Simulation summary

When Al1 Ga2 N2 P1 (P3m1, #156) is calculated with r²SCAN, the cell length a is 3.361 Å, the lattice constant c is 8.456 Å, the ρ is 4.524 g/cm³ and the average nearest-neighbor distance ⟨dNN⟩ is 2.015 Å.

When zinc-blende GaSb (F-43m) (at 1 GPa) is calculated with GGA-PBEsol, the cell length a is 6.074 Å, the ρ is 5.676 g/cm³, the average nearest-neighbor distance ⟨dNN⟩ is 2.630 Å, the minimum first-shell coordination distance d_min of Sb is 2.630 Å, the longest Sb–X distance (X = first-shell neighbor) is 2.630 Å and the dilatation ΔV/V is -1.870 %. Experiment gives GaSb (F-43m) at ambient pressure a density of 5.613 g/cm³ (300 K). Experiment gives GaSb (zincblende, F-43m) at ambient pressure a = 6.096 Å (298 K).

When NiAs-type TiS (uniaxial strain ε = -2.4% along [1-100]) is calculated with r²SCAN, the cell length a is 3.217 Å, the lattice constant c is 6.444 Å, the ρ is 4.521 g/cm³, the average nearest-neighbor distance ⟨dNN⟩ is 2.460 Å, the minimum first-shell coordination distance d_min of S is 2.460 Å and the longest S–X distance (X = first-shell neighbor) is 2.476 Å. Measurements on unstrained TiS (NiAs type, P63/mmc) find a = 3.299, c = 6.38 Å. Measurements on unstrained TiS (P63/mmc) find a density of 4.57 g/cm³ (x-ray).

We ran r²SCAN on MoPt (Pmma) and found that its cell length a is 4.476 Å, its lattice constant b is 2.729 Å, its lattice constant c is 4.954 Å, its ρ is 15.97 g/cm³, its average nearest-neighbor distance ⟨dNN⟩ is 2.729 Å and its minimum first-shell coordination distance d_min of Mo is 2.729 Å. Experimentally, it has a = 4.475, b = 2.729, c = 4.914 Å (on the paper's own axes). Experimentally, MoPt (phase not stated) has a density of 15.7 g/cm³ (approximate).

When As2 In4 N1 P1 (P3m1, #156) is calculated with r²SCAN, the cell length a is 4.091 Å, the lattice constant c is 13.45 Å, the ρ is 5.574 g/cm³ and the average nearest-neighbor distance ⟨dNN⟩ is 2.439 Å.